Net moment: calculated and measured

rhombohedral VI3: calculated: r²SCAN+rVV10 0 μB/atom | measured: 0.3 μB (saturation moment per atom, magnetization)
Heusler Fe2CrGa: calculated: PBEsol 0.25 μB/atom; AM05 0.251 μB/atom; r²SCAN-L 0.252 μB/atom; r²SCAN 0 μB/atom | measured: 0.65 μB (saturation moment per atom, L2_1)
EuSe (Fm-3m): calculated: LDA 3.462 μB/atom; PW91 3.479 μB/atom; r²SCAN 3.497 μB/atom; PBE 3.5 μB/atom; PBEsol 3.47 μB/atom | measured: 3.5 μB (saturation moment per atom); 3.35 μB (saturation moment per atom, 0 K); 3.38 μB (saturation moment per atom)
URhSi (Pnma): calculated: r²SCAN 0 μB/atom | measured: 0.1667 μB (saturation moment per atom, single crystal, 1.5 K, magnetization); 0.1903 μB (saturation moment per atom, single crystal, 2 K, SQUID magnetometry)
L21 Fe2CrGa: calculated: PBEsol 0.25 μB/atom | measured: 0.65 μB (saturation moment per atom, L2_1)
CePd2As2 (I4/mmm): calculated: r²SCAN 0.18 μB/atom | measured: 0.4 μB (saturation moment per atom, tetragonal ThCr2Si2-type, single crystal, in a saturating field, 2 K, isothermal magnetisation)
cubic Laves phase GdIr2: calculated: PBE 2.34 μB/atom; HSE06 2.36 μB/atom; PBEsol 2.34 μB/atom; LDA 2.337 μB/atom; r²SCAN 2.35 μB/atom | measured: 2.33 μB/atom (roughly, by magnetic measurements); 2.28 μB (saturation moment per atom, cubic Laves); 2.3 μB (saturation moment per atom, MgCu2 type, 0 K)
MgFe2O4 (Fd-3m): calculated: r²SCAN+U 0 μB/atom; PBE+U 0 μB/atom; r²SCAN 0 μB/atom; HSE06 1.429 μB/atom | measured: 0.157 μB (saturation moment per atom, spinel, extrapolated to 0 K)